DFT results

Task: estimate the r²SCAN result for LaSi (Cmcm, orthorhombic).
Answer: average volume per atom 25.9 Å³ per atom
Experimentally, LaSi (Pnma) has a volume of 25.16 Å³/atom (diffraction).